With r²SCAN0, we obtain for InGaN2 (indium gallium nitride) in I-42d (-1% biaxial strain in the (001) plane) a calculated E_g (direct) of 2.441 eV. Experimentally, In0.5Ga0.5N (alloy, wurtzite, P63mc) has a band gap of 1.75 eV (film, 295 K, optical absorption).

Calculations on anticotunnite lithia (+0.5% uniaxial strain along [010]) with HSE06 yield a calculated E_g (direct) of 7.459 eV.

Calculations on SnGeS2 in Pm with HSE06 yield a calculated E_g (direct) of 1.146 eV.

With LDA+U, we obtain for CaZnOS in P63mc (+0.75% uniaxial strain along [11-20]) a calculated E_g (direct) of 2.709 eV. Experiment gives unstrained CaZnOS (P63mc) a band gap of 3.7 eV (experimental value quoted from Sambrook et al. 2007).

With HSE06, we obtain for zinc-blende ZnO (-1.2% uniaxial strain along [001]) a calculated E_g (direct) of 2.353 eV, a total energy per atom referenced to zero strain of 0.332 meV atom⁻¹ and an axial stress under uniaxial loading (tensile positive) of -0.728 GPa. As measured, unstrained ZnO (zinc blende, F-43m) has a band gap of 3.27 eV.

Calculations on KNaNb2O6 (KNN) in Pm (-2.25% biaxial strain in the (001) plane) with DD-PBE0 yield a calculated E_g (direct) of 4.659 eV.

Calculations on CsTlO2 (cesium thallium oxide) in R-3m (-2.25% biaxial strain in the (0001) plane) with M05 yield a calculated E_g (direct) of 3.719 eV.

With r²SCAN+SOC, we obtain for Al3InP2Sb2 in Cm a calculated E_g (direct) of 1.375 eV.

Calculations on PdP2O6 in Pmna (-1.5% uniaxial strain along [100]) with PBEsol yield a calculated E_g (direct) of 2.012 eV.

With WC, we obtain for CaF2 (calcium fluoride) in Fm-3m (-1.5% uniaxial strain along [110]) a calculated E_g (direct) of 7.572 eV. When unstrained CaF2 (Fm-3m) is measured, the smallest direct gap is 12.1 eV (far-UV reflectance).

With PBEsol, we obtain for PbHgTeSe in Cm a calculated E_g (direct) of 1.059 eV.

Calculations on Mg3BN3 in P4/mmm (-3% biaxial strain in the (001) plane, other dimensions held) with rVV10 yield a calculated E_g (direct) of 0.648 eV.

Calculations on Cu2Sc2STe3 in C2 (+0.5% biaxial strain in the (100) plane) with HSE06 yield a calculated E_g (direct) of 1.112 eV, a total energy per atom referenced to zero strain of 0.337 meV atom⁻¹ and an average of the two in-plane principal stresses (tension taken as positive) of 0.447 GPa.

With HSE06, we obtain for LaOBr (lanthanum oxybromide) in P4/nmm (at 1.5 GPa) a calculated E_g (direct) of 5.201 eV. In experiments on LaOBr (P4/nmm) at ambient pressure, the band gap is 5.35 eV (powder, diffuse reflectance).

With evGW0@r²SCAN, we obtain for LiO2Cl in Cmcm (at 2 GPa) a calculated E_g (direct) of 7.558 eV.

Calculations on BaC2 (barium acetylide) in C2/c with LDA yield a calculated E_g (direct) of 1.939 eV.